According to EAM (force field), TaW3 (#71) (+1.5% biaxial strain in the (100) plane) has a volume of 16.6 Å³ per atom.
According to PBEsol, double perovskite Ba2CdWO6 (Fm-3m) has a volume of 14.5 Å³ per atom.
According to r2SCAN, CoAl2Si2 (#12) has a volume of 13.9 Å³ per atom.
At the LDA level, beta-InSe (+2.4% shear strain between [1-100] and [11-20]) shows a calculated band gap of 0.27 eV. When unstrained InSe (P63/mmc) is measured, the band gap is 1.34 eV (12 K, photoluminescence).